| compound | space group | case | experiment | theory | remark | result |
|---|---|---|---|---|---|---|
| Ti2PtNiSi2 | P21/m | - | - | MACE-MPA-0 (machine-learned potential) | - | energy of formation -0.93 eV/atom |
| InGa₄AlN₆ | P3m1 | neutral vacancy on the Ga sublattice (site 4 of 4), 36-atom supercell, elemental reference states | - | PET-OMat-S (machine-learned potential) | - | defect formation energy 6.98 eV |
| (0 1 0) CdHg₂Te₃ surface | Imm2 | 13.8 Å slab | - | DFT (r2SCAN) | doubtful: it includes the strain energy of another functional's geometry | surface energy 0.15 J/m2 |
| platinum disulphide (PtS₂) | P3̄m1 | ultrathin sheet, layer count 2 | - | HSEsol | - | computed smallest direct gap 1.921 eV |
| WTeS | Cm | - | - | DFT (PBE) | - | computed band gap 0.90 eV |
| Zr₃N₂ | R3̄c | N-site C, substitution level 1/12 | - | DFT (PBE) | doubtful: it includes the strain energy of another functional's geometry | substitution energy 1.90 eV |
| ordered Cd₀.₅Zn₀.₅Te | I4̄2d | - | - | DFT (PBEsol) | - | energy of formation -0.38 eV/atom |
| (0001) beta-trigermanium tetranitride surface | - | 4.7 Å slab | - | PET-OMAD-S+D3(BJ) (machine-learned potential) | - | surface energy 2.45 J/m2 |
| ordered In₀.₅Sc₀.₅N | P4/mmm | Sc-site Pb, substitution level 1/8 | - | DFT (PBEsol) | - | substitution energy 6.49 eV |
| Pt2Se3Te | P3m1 | I substituting for Se (site 2 of 3), 16.7% I | - | r2SCAN+rVV10 | - | density of states within about 0.4 eV of the Fermi level 0.368 states/eV per atom |
| ordered LuSi₂Ta₀.₅Nb₀.₅O₈ | P4̄m2 | - | - | PW91 | - | mean electron mass 1.94 m_e |
| manganese diboride (MnB₂) | P6/mmm | neutral O interstitial, 24-atom supercell | - | DFT (PBE) | - | density of states within about 0.4 eV of the Fermi level 0.334 states/eV per atom; spin polarisation near the Fermi level 0.07 %; net spin moment of the cell 0.849 μB; largest spin moment on one atom 2.704 μB |
| Ni₆InSnBiSb | Pmm2 | - | - | SevenNet-l3i5 (machine-learned potential) | - | volume 16.2 Å³/atom |
| face-centered tetragonal indium metal | - | - | volume 26.14 Å³/atom (diffraction) | DFT (PBEsol) | - | volume 25.3 Å³/atom |
| LaRu2Si2 | I4/mmm | (100) surface, 4.2 Å film | - | PET-MAD-S 1.6 (machine-learned potential) | - | surface energy 2.04 J/m2 |
| MoSn₃O₈ | Cmmm | - | - | SevenNet-l3i5 (machine-learned potential) | - | bulk modulus 192 GPa |
| WZrS₃Se | P3m1 | neutral antisite S on the Se sublattice, 24-atom supercell, elemental reference states | - | PET-OMAD-S (machine-learned potential) | doubtful: it includes the strain energy of another functional's geometry | defect formation energy -0.26 eV |
| TaWN₂ | P6̄m2 | - | - | DFT (PBE) | - | lattice constant a 2.913 Å; lattice constant c 5.797 Å; density 15.31 g/cm³; mean distance to the nearest neighbour 2.214 Å; shortest distance between two atoms 2.209 Å |
| (0 1 0) MgZn₂SeTe₂ surface | Imm2 | 4.3 Å slab | - | DFT (PBE) | - | computed band gap 1.83 eV |
| (1 0 0) trirutile magnesium antimonate surface | - | 9.4 Å slab | - | DFT (r2SCAN) | - | mean distance to the nearest neighbour 1.956 Å; distance between the film's outermost nuclei 9.211 Å; shortest distance between two atoms 1.854 Å |
| (1 0 0) alpha-tungstia surface | P4/ncc | 10.5 Å slab | - | DFT (r2SCAN) | doubtful: it includes the strain energy of another functional's geometry | surface energy 0.93 J/m2 |
| EuF2 | Fm-3m | Y substituting for Eu, 25% Y | - | DFT (PBEsol) | - | lattice constant a 5.713 Å; mean distance from the doped site to its 8 nearest neighbours 2.272 Å; change in volume per atom -1.958 % |
| HfTiMo2Si4 | Pm | neutral N interstitial, 32-atom cell | - | vdW-DF-cx | - | density of states within about 0.4 eV of the Fermi level 0.549 states/eV per atom |
| Pt₃Se₄Te₂ | P3m1 | Pt-site Bi (site 2 of 3), substitution level 1/12 | - | PBE+D3(BJ) | - | lattice constant a 3.894 Å; lattice constant c 14.87 Å; mean distance from the doped site to its 6 nearest neighbours 2.893 Å; change in volume per atom 2.760 % |